DFT results

Crystal & Space group & System & experiment & Method & Remark & Result \\
\hline
TaNb3C2N2 & R-3m & - & - & LDA & - & theoretical energy band gap 0.00 eV \\
monoclinic CoNi3Si4 & Pm, #6 & +1% uniaxial strain along [010] & - & PBE & - & distance from cobalt to the furthest atom in its first coordination sphere 2.356 Å; mean ε_trans -0.450 % \\
vacancy-ordered double perovskite Cs2TeI6 & - & - & band gap = 1.5 eV (indirect) & PBEsol & - & theoretical energy band gap 1.15 eV \\
WSe2 & - & 2D sheet & - & PBEsol+SOC & - & CBM depth below vacuum 3.59 eV \\
tetragonal BaMo2As2 & I4/mmm, #139 & - & - & SevenNet-l3i5 (machine-learned potential) & - & atomic volume 23.1 Å3/atom \\
monoclinic GeSiN2O & Cm, #8 & -1% biaxial strain in the (001) plane & - & CHGNet 0.3.0+D3(BJ) (machine-learned potential) & - & strain-induced change in total energy 1.120 meV atom⁻¹; average of the two in-plane principal stresses (tension taken as positive) -1.476 GPa \\
monoclinic Cd2YNbO6 & Cc, #9 & on the lattice of Mg2YNbO6 & - & TPSS & - & theoretical energy band gap 2.83 eV \\
La2AlGaO6 & P4/mmm & - & - & PBEsol & - & theoretical energy band gap 3.37 eV \\
monoclinic Na2CO3 & - & -1.5% biaxial strain in the (001) plane & unstrained Na2CO3 (C2/m): volume = 11.56 Å³/atom (295 K, diffraction) & r2SCAN & - & atomic volume 11.1 Å3/atom \\
trigonal CdZnSSe & P3m1, #156 & at 4 GPa & - & LDA & - & atomic volume 21.5 Å3/atom \\
orthorhombic Si2GeO6 & C222, #21 & +1.5% biaxial strain in the (100) plane & - & PBEsol & - & length of lattice vector a 5.095 Å; lattice constant b 9.219 Å; lattice parameter c 5.780 Å; crystallographic density D_x 2.749 g cm⁻³; average nearest-neighbour interatomic distance 1.644 Å; ε_zz (z normal to the (100) plane) -1.487 % \\
orthorhombic Ba3Al2Pb2 & Immm, #71 & - & - & PET-MAD-S 1.6 (machine-learned potential) & - & bulk modulus B_0 30 GPa \\
Sc3InN4 & Pmmm & +1.5% shear strain between [100] and [010] & - & PET-MAD-S 1.6+D3(BJ) (machine-learned potential) & - & strain-induced change in total energy 1.228 meV atom⁻¹; tangential stress 2.315 GPa \\
trigonal Cd2MgSe3 & P3m1, #156 & +4.5% uniaxial strain along [1-100] & - & LDA (VWN) & doubtful: it includes the strain energy of another functional's geometry & strain-induced change in total energy 11.93 meV atom⁻¹ \\
rhombohedral MgIn2GeO6 & R3, #146 & - & - & SevenNet-l3i5 (machine-learned potential) & - & lowest optical phonon frequency at Γ (imaginary shown as negative) 134.4 cm⁻¹ \\
LaYO3 & P3m1 & +3% biaxial strain in the (0001) plane, other dimensions held & - & PBE & - & strain-induced change in total energy 26.26 meV atom⁻¹; average of the two in-plane principal stresses (tension taken as positive) 8.598 GPa \\
cubic Tl2InGaF6 & Fm-3m, #225 & - & - & PET-OMat-S (machine-learned potential) & - & atomic volume 18.7 Å3/atom \\
tetragonal CsKHCl & P4mm, #99 & +2.4% uniaxial strain along [001], other dimensions held & - & PBEsol & without LO-TO splitting & highest optical phonon frequency at Γ 549 cm⁻¹ \\
WTe2 & - & 2D sheet, +0.75% biaxial strain in its plane & - & PBEsol & - & work function 4.49 eV \\
cubic InAuPdBi & F-43m, #216 & on the lattice of InAuPdSn & - & RPBE & - & electronic DOS in a window of about ±0.2 eV centered on the Fermi energy 0.766 states/eV per atom; mean magnitude of the group velocity on the Fermi surface 5.362 10⁵ m/s \\
trigonal Sc2InGaN4 & P3m1, #156 & P3m1 order with 10% unlike pairs & - & PBE & - & atomic volume 14.3 Å3/atom \\
monoclinic MnNi3O4 & P2/m, #10 & +1% biaxial strain in the (001) plane & - & PBEsol & - & electronic DOS in a window of about ±0.4 eV centered on the Fermi energy 0.414 states/eV per atom; strain-induced change in total energy 1.750 meV atom⁻¹; average of the two in-plane principal stresses (tension taken as positive) 3.109 GPa \\
hexagonal WSeTe & P6_3mc, #186 & +1.5% biaxial strain in the (0001) plane, other dimensions held & - & PBE+D3(BJ) & - & strain-induced change in total energy 5.952 meV atom⁻¹; average of the two in-plane principal stresses (tension taken as positive) 2.809 GPa \\
cubic TiSiO4 & F-43m, #216 & at 6 GPa & - & BLYP & doubtful & hole effective mass (harmonic mean over directions) 1.608 m_e \\